Computed values

When RuCuAl3 in I4mm is calculated with MS2, the calculated band gap E_g is 0.00 eV. When PdPtZnTe6 in P312 is calculated with HSE06, the calculated band gap E_g is 0.00 eV. When C4H6I2N2Zn in Cmcm (at 0.5 GPa) is calculated with LDA, the mean atomic volume is 14.9 Å³/atom. Experimentally, C4H6I2N2Zn (Cmcm) at ambient pressure has a volume of 17.37 Å³/atom (220 K, diffraction). We ran r²SCAN on CrCo3 in Pm-3m and found that its mean density of states in a window of roughly ±0.2 eV centred on E_F is 1.384 states/eV per atom, its average Fermi velocity is 2.152 10⁵ m/s, its Hill shear modulus is 165.5 GPa, its E_VRH is 417.8 GPa, its elastic modulus C11 is 449.5 GPa and its elastic modulus C12 is 214.1 GPa. When Cu5Ge in C2/m (-2.4% biaxial strain in the (100) plane) is calculated with r²SCAN, the mean density of states in a window of roughly ±0.2 eV centred on E_F is 0.277 states/eV per atom, the elastic strain energy is 11.50 meV per atom and the average in-plane normal stress (+ tensile, − compressive) is -6.202 GPa. We ran PBEsol on V2CO in P63/mmc and found that its formation energy is -1.28 eV per atom. We ran HSE06 on Ti3HfCN3 in P4/mmm (+4.5% uniaxial strain along [110], other dimensions held) and found that its mean density of states in a window of roughly ±0.2 eV centred on E_F is 0.303 states/eV per atom, its elastic strain energy is 34.31 meV per atom and its longitudinal stress in uniaxial tension (+) or compression (−) is 22.95 GPa. When NbWGe2Si2 in C2/m (+0.8% biaxial strain in the (001) plane) is calculated with r²SCAN, the mean density of states in a window of roughly ±0.2 eV centred on E_F is 0.240 states/eV per atom, the elastic strain energy is 2.186 meV per atom and the average in-plane normal stress (+ tensile, − compressive) is 3.184 GPa. When YNiAlGa in Cmc21 is calculated with r²SCAN, the formation energy is -0.70 eV per atom. When TaNiGe in P-62m is calculated with SevenNet-0 (machine-learned potential), the Debye temperature derived from elastic moduli is 265.1 K. We ran PBE0 on Ba2SrHf3O9 in Cmmm and found that its calculated band gap E_g is 5.95 eV. We ran LDA on RhSn2 in Cmce (-1% uniaxial strain along [100]) (remark: doubtful: the average over energy may be far from the value at the Fermi level itself, and can even change the other way) and found that its mean density of states in a window of roughly ±0.4 eV centred on E_F is 0.391 states/eV per atom. We ran r²SCAN on gallium(II) selenide in F-43m and found that its calculated band gap E_g is 0.00 eV. Experimentally, GaSe (phase not stated) has a band gap of 2.0 eV (approximate value). When Pb2Cd3SnS6 in P3m1 (on the lattice of Pb2Cd3SnSe6) is calculated with M11 (remark: doubtful: a control may not isolate what it is meant to, or may not be quite as described), the strong-absorption onset (α = 10 μm⁻¹) is 6.061 eV, the power reflection coefficient at 589 nm is 16.68 %, the real refractive index (589 nm) is 2.381, the 589 nm extinction coefficient is 0.000, the real refractive index (193 nm) is 3.704 and the 193 nm extinction coefficient is 0.737. We ran r²SCAN on Ta3Nb2VAs3P3 in C2 (+3% uniaxial strain along [001]) and found that its longest As–neighbour distance in the first coordination sphere is 2.663 Å and its average lateral strain is -0.710 %. We ran PBEsol on KNaZnCdBiSb in P3m1 and found that its formation energy is -0.25 eV per atom.